hybrid DFT (HSE06) predicts that Cd18Se6Te11S (P31m) has a cell parameter a of 7.820 Å and a cell parameter along the c axis of 22.14 Å.

DFT (r2SCAN) gives substitutional Pb on the Na site in HgNa$_{2}$Se$_{2}$ (#139) (sublattice concentration 1/10) a cell parameter a of 4.255 Å, a mean dopant–neighbour distance over the 5 closest atoms of 3.110 Å and a relative variation of the volume per atom of 0.757 %.

DFT-PBEsol predicts that Sn substituting for V (6-fold site) in Ti2V3C4 (C2/m) (1 in 9) has a cell parameter a of 9.905 Å, a unit-cell edge length b of 2.970 Å, a cell parameter along the c axis of 7.302 Å, a mean dopant–neighbour distance over the 6 closest atoms of 2.207 Å and a relative variation of the volume per atom of 3.826 %.

DFT (r2SCAN) gives Zr substituting for Cu in chalcopyrite CuGaTe2 (I-42d) (1 in 8) a cell parameter a of 6.106 Å, a cell parameter along the c axis of 12.17 Å, a mean dopant–neighbour distance over the 4 closest atoms of 2.806 Å and a relative variation of the volume per atom of 3.775 %.

DFT (r2SCAN) predicts that substitutional Mn on the Si site in Nb$_{3}$Si$_{2}$ (#127) (sublattice concentration 1/12) has a cell parameter a of 6.752 Å, a cell parameter along the c axis of 3.494 Å, a mean dopant–neighbour distance over the 9 closest atoms of 2.651 Å and a relative variation of the volume per atom of 0.268 %.

DFT (r2SCAN) gives substitutional Zn on the Cu site (next to 8 Al, 5 Cu and 1 Ni) in Al$_{5}$CoCu$_{2}$Ni$_{2}$ (#99) (sublattice concentration 1/8) a cell parameter a of 2.892 Å, a cell parameter along the c axis of 14.63 Å, a mean dopant–neighbour distance over the 14 closest atoms of 2.750 Å and a relative variation of the volume per atom of 0.751 %.

DFT (r2SCAN) gives MgLa9Sn2 (P4/mmm) a cell parameter a of 5.080 Å and a cell parameter along the c axis of 15.14 Å.

As measured, Fe3Ga (Pm-3m) has a = 3.679 Å (diffraction). DFT-PBEsol gives L12 Fe$_{3}$Ga a cell parameter a of 3.599 Å.

DFT (r2SCAN) gives substitutional Cd on the W site in MnP-type PW (#62) (sublattice concentration 1/16) a cell parameter a of 5.781 Å, a unit-cell edge length b of 3.293 Å, a cell parameter along the c axis of 6.223 Å, a mean dopant–neighbour distance over the 6 closest atoms of 2.602 Å and a relative variation of the volume per atom of 1.853 %.

r2SCAN+D3(BJ) gives Sb substituting for Se (site 3 of 3) in ZrSn2Se6 (P-3m1) (1 in 24) a cell parameter a of 3.812 Å, a cell parameter along the c axis of 18.85 Å, a mean dopant–neighbour distance over the 3 closest atoms of 2.910 Å and a relative variation of the volume per atom of 0.978 %.

As measured, IrSiY (Pnma) has a = 6.788, b = 4.183, c = 7.464 Å (Guinier powder X-ray diffraction, on the paper's own axes). DFT (r2SCAN) predicts that IrSiY (#62) has a cell parameter a of 6.850 Å, a unit-cell edge length b of 4.218 Å and a cell parameter along the c axis of 7.437 Å.

r2SCAN+D3(BJ) gives substitutional Br on the S site (site 6 of 7) in S$_{7}$TeW$_{4}$ (#6) (sublattice concentration 1/28) a cell parameter a of 5.554 Å, a unit-cell edge length b of 3.219 Å, a cell parameter along the c axis of 12.80 Å, a mean dopant–neighbour distance over the 3 closest atoms of 2.636 Å and a relative variation of the volume per atom of 0.596 %.